At the TPSS level, CuAl2-type Ta<sub>2</sub>Ni in I4/mcm, No. 140 shows a density of states within about 0.2 eV of the Fermi level of 0.993 states/eV per atom. According to GGA-PBE, PdAuSn<sub>8</sub> in C222, No. 21 (at 4 GPa) (remark: doubtful) has a density of states at the Fermi level of 0.441 states/eV per atom. According to GGA-PBE, Ga3As2Bi in I-4m2 has a formation energy of -0.17 eV per atom. Measurements on GaSe (phase not stated) find a smallest direct gap of 2.13 eV (single crystal, 10 K, direct, at zone centre, n=1 exciton energy plus binding energy, excitonic reflection spectrum). At the HSE06@PBE level, GaSe in C2/m, No. 12 shows a calculated smallest direct gap of 2.185 eV. Experiment gives unstrained PbS0.5Se0.5 (alloy, Fm-3m) a band gap of 0.33 eV (300 K). At the GGA-PBE level, ordered PbS<sub>0.5</sub>Se<sub>0.5</sub> in R-3m, No. 166 (+4.5% biaxial strain in the (0001) plane, other dimensions held) shows a calculated smallest direct gap of 0.660 eV. According to r2SCAN+rVV10, HgFeAl4Se8 (mercury iron aluminum selenide) in F-43m (fixed HgFeAl4S8 cell) has a density of states within about 0.4 eV of the Fermi level of 0.174 states/eV per atom, a spin polarisation near the Fermi level of -87.21 % and a largest spin moment on one atom of 3.217 μB. In experiments on unstrained SrTiO3 (perovskite, Pm-3m), the band gap is 3.25 eV (indirect). At the HSE06 hybrid DFT level, cubic SrTiO<sub>3</sub> in Pm-3m, No. 221 (-2% uniaxial strain along [110]) shows a calculated band gap of 3.29 eV. Experiment gives CdF2 (Fm-3m) a Poisson's ratio of 0.358 (fluorite, 295 K, Hill average of single-crystal constants, ultrasonic pulse), a longitudinal speed of sound of 4.838 km/s (fluorite, 295 K, Hill average of single-crystal constants, ultrasonic pulse), a transverse speed of sound of 2.26 km/s (fluorite, 295 K, Hill average of single-crystal constants, ultrasonic pulse) and a Debye temperature of 328 K. According to r2SCAN meta-GGA, cubic CdF<sub>2</sub> has a Poisson's ratio (Hill average) of 0.361, a longitudinal speed of sound in a polycrystal of 5.050 km/s, a transverse speed of sound in a polycrystal of 2.355 km/s and an elastic Debye temperature of 334.5 K. According to GGA-PBEsol, PdPtCo2O4 in C2/m (-3% biaxial strain in the (100) plane) (remark: doubtful) has an energy relative to the unstrained cell of 26.56 meV/atom. At the MACE-MPA-0+D3(BJ) (machine-learned potential) level, YTaO4 in I-4m2 (+1.6% biaxial strain in the (001) plane) shows an energy relative to the unstrained cell of 5.655 meV/atom and a mean in-plane stress, positive in tension of 3.765 GPa. At the GGA-PBE level, Mg2CdZnTe4 in R3m shows a mean electron effective mass of 0.12 electron masses. According to GGA-PBEsol, Sc<sub>2</sub>InBN<sub>4</sub> in P3m1, No. 156 (at 8 GPa) has a calculated band gap of 1.32 eV. At the r2SCAN meta-GGA level, ordered CdS<sub>0.25</sub>Se<sub>0.5</sub>Te<sub>0.25</sub> in Pm, No. 6 shows a hole mass (harmonic mean over directions) of 0.271 m_e. Experiment gives unstrained Zn3P2 (P42/nmc) a volume of 18.59 Å³/atom (diffraction). At the GGA-PBEsol level, tetragonal Zn<sub>3</sub>P<sub>2</sub> (+1% biaxial strain in the (001) plane) shows a volume of 18.0 Å³ per atom. In the lab, unstrained ZrSi (FeB type, Pnma) shows a density of 5.66 g/cm³. At the GGA-PBEsol level, ZrSi in P6<sub>3</sub>/mmc, No. 194 (-0.8% biaxial strain in the (0001) plane) shows a lattice constant c of 6.850 Å, a density of 4.985 g/cm³, a mean distance to the nearest neighbour of 2.720 Å, a shortest distance from Si to its first shell of neighbours of 2.720 Å, a longest distance from Si to its first shell of neighbours of 2.720 Å and a strain normal to the (0001) plane of 0.701 %. According to DFT-LDA, AuPdNi<sub>2</sub> in I-4m2, No. 119 has a calculated band gap of 0.00 eV. According to RPBE, ZrN in P63/mmc (remark: doubtful) has a mean Fermi velocity of 4.666 10⁵ m/s. According to GGA-PBE, Co<sub>3</sub>NiSi<sub>4</sub> in R3, No. 146 (+3% uniaxial strain along [1-100], other dimensions held) has a mean distance to the nearest neighbour of 2.340 Å, a shortest distance from Si to its first shell of neighbours of 2.326 Å and a longest distance from Si to its first shell of neighbours of 2.837 Å. According to DFT-LDA, rhombohedral GeSe in R3m has an energy relative to the rocksalt structure of -4.94 meV/atom. At the PET-OMat-S (machine-learned potential) level, CsCl-type RuSi in Pm-3m, No. 221 (+2.4% shear strain between [001] and [110]) (remark: without LO-TO splitting) shows a highest zone-center phonon frequency of 260 cm⁻¹. At the GGA-PBE level, Ba<sub>2</sub>BiSbS<sub>6</sub> in C2/m, No. 12 (+4.5% uniaxial strain along [100]) (remark: doubtful) shows a density of states within about 0.2 eV of the Fermi level of 0.177 states/eV per atom. At the PBE+D3(BJ) level, In2GaAl3N6 in Cm (+1.2% uniaxial strain along [100]) shows a calculated band gap of 1.56 eV. According to PBE+U, Na3CrO3 in P213 has a largest spin moment on one atom of 2.870 μB. At the GGA-PBEsol level, GaAlNP in P-6m2, No. 187 shows a calculated band gap of 0.00 eV.